First-principles data

formula, symmetry, system, method, shear modulus μ [GPa], E [GPa], experiment
Mg2Ni7, No. 12, -, r2SCAN meta-GGA, 71, 183, -
ZrTi3N4, No. 65, -, r2SCAN meta-GGA, 181.8, 449, -
Hf2GaSi, No. 11, -, r2SCAN meta-GGA, 90.1, 224, -
CuAlTeS, No. 24, -, r²SCAN+rVV10, 30, 80, -
diamond cubic Si, No. 227, spin-paired calculation, r²SCAN+rVV10, 68.1, 166, "Si (Fd-3m): shear modulus = 64.1 GPa, Young's modulus = 160 GPa (298 K)"
wolframite-type GaTaO4, -, -, r2SCAN meta-GGA, 95, 250, -
K2Ni3F8, No. 12, -, r2SCAN meta-GGA, 18, 48, -
Nb2CrB2, No. 127, -, r2SCAN meta-GGA, 202, 483, -
Hf2TiN3, No. 139, -, r2SCAN meta-GGA, 170, 422, -
ZnAl2S4, Fd-3m, -, r2SCAN meta-GGA, 51, 129, -
K2B4O7, P-1, -, r2SCAN meta-GGA, 25, 63, -
SrAuO2, No. 12, -, r2SCAN meta-GGA, 35, 93, -
MnRhGe, No. 46, -, r2SCAN meta-GGA, 64, 168, -
SrH(OH), No. 11, -, r2SCAN meta-GGA, 20, 50, -
Ag2CdSiSe3S, No. 8, -, r2SCAN meta-GGA, 15, 42, -
MgTi3N4, No. 65, -, r2SCAN meta-GGA, 200, 478, -
Be2Si2AsP3, No. 5, -, r²SCAN+rVV10, 73, 176, -
Cd5TeSe4, No. 156, -, r²SCAN+rVV10, 14, 38, -
CuBC4N4, No. 215, -, r2SCAN meta-GGA, 7, 21, -
Li3Zn2SbO6, No. 12, -, r2SCAN meta-GGA, 61, 155, -
Hf2NiSi2, No. 12, -, r2SCAN meta-GGA, 90, 230, -
Mg2ZnP2, P3m1, -, r²SCAN+rVV10, 37, 94, -
MnNi6Al, Fm-3m, -, r2SCAN meta-GGA, 98, 252, -
Re3Fe, Pm-3m, -, r2SCAN meta-GGA, 155, 402, -
AgAlTe2, I-42d, -, r²SCAN+rVV10, 17, 46, -
Li2BaTe2, No. 62, -, r2SCAN meta-GGA, 18, 44, -
Ca3Pd7As4, No. 12, -, r2SCAN meta-GGA, 39, 105, -
NiO, No. 225, -, r²SCAN+U, 108, 277, "shear modulus = 84 GPa (298 K, fully dense), Young's modulus = 231.9 GPa (single crystal, 298 K)"
TaTe4, No. 124, -, r²SCAN+rVV10, 24.5, 61.7, -
Sb2AsSe2, No. 12, -, r²SCAN+rVV10, 19, 49, -
CaMg2, No. 194, -, r2SCAN meta-GGA, 22, 54, shear modulus = 21.3 GPa (Voigt average from measured stiffnesses)
FeNi7, No. 123, -, r2SCAN meta-GGA, 104, 269, -